HSE06 gives ZrAuCuAl (F-43m) a mean atomic volume of 16.7 Å³/atom. r²SCANh gives ordered HgSn0.5Ge0.5P2 (I-4, No. 82) a mean atomic volume of 23.7 Å³/atom. r2SCAN gives AlCu2Rh (P4mm, No. 99) a mean atomic volume of 12.5 Å³/atom. optPBE-vdW predicts that AlBMo MAB phase (Cmcm, No. 63) has a mean atomic volume of 11.8 Å³/atom. When it is measured, the volume is 11.61 Å³/atom (diffraction). PBEsol gives CaGaPdZn (R3m, No. 160) a mean atomic volume of 20.2 Å³/atom. HSE06 gives Cu5Rh (Cmmm, No. 65) a mean atomic volume of 12.3 Å³/atom. rev-vdW-DF2 gives HgPbS2 (Amm2, No. 38) a mean atomic volume of 24.7 Å³/atom. HSE06 gives Heusler Co2GaMn (remark: doubtful) a mean atomic volume of 13.5 Å³/atom. PBEsol predicts that palladosilicide (palladium silicide) has a mean atomic volume of 13.9 Å³/atom. Experimentally, it has a volume of 13.94 Å³/atom (diffraction). MS0 gives ordered K0.25Rb0.75ClF (Amm2, No. 38) a mean atomic volume of 24.5 Å³/atom. PBEsol predicts that AsP3 (R3, No. 146) has a mean atomic volume of 19.3 Å³/atom. PET-OMat-S (machine-learned potential) predicts that HgMg3S6Zn2 (P3m1, No. 156) has a mean atomic volume of 22.7 Å³/atom. PET-OMat-S (machine-learned potential) predicts that Ca2PdAu (Fm-3m) (-0.5% biaxial strain in the (110) plane) has a mean atomic volume of 23.2 Å³/atom. r2SCAN predicts that AuBa2Zn (P3m1, No. 156) has a mean atomic volume of 41.2 Å³/atom. r²SCAN+D3(BJ)-ATM predicts that ordered Zn0.25Cd0.75S (P63mc, No. 186) has a mean atomic volume of 23.5 Å³/atom. LDA gives As2MgO6 (P-31m, No. 162) (ε_[11-20] = -1.6%, uniaxial) a mean atomic volume of 9.9 Å³/atom. vdW-DF2 predicts that CuPd (P-6m2, No. 187) has a mean atomic volume of 15.3 Å³/atom. When CuPd (Pm-3m) is measured, the volume is 13.34 Å³/atom (diffraction). CHGNet 0.3.0 (machine-learned potential) predicts that double perovskite La2NaO6Ta has a mean atomic volume of 14.2 Å³/atom. LDA predicts that 2H-tungsten ditelluride ((0001) biaxial strain, ε = +0.8%) has a mean atomic volume of 24.3 Å³/atom. r²SCAN+rVV10 predicts that O6SbScSr2 (I4/m, No. 87) has a mean atomic volume of 12.9 Å³/atom. optB88-vdW predicts that TaSe2 (R-3m) has a mean atomic volume of 23.3 Å³/atom. In the lab, TaSe2 (P63/mmc) shows a volume of 21.58 Å³/atom (diffraction). r2SCAN predicts that ordered Ga0.25Al0.75Sb0.75As0.25 (Pmm2, No. 25) ((100) biaxial strain, ε = +0.75%) has a mean atomic volume of 27.9 Å³/atom. HSE06 gives Cs2SI4 (I4/mmm) a mean atomic volume of 53.3 Å³/atom. rVV10 predicts that F2H3 (P1, No. 1) (at 6 gigapascals) has a mean atomic volume of 7.4 Å³/atom.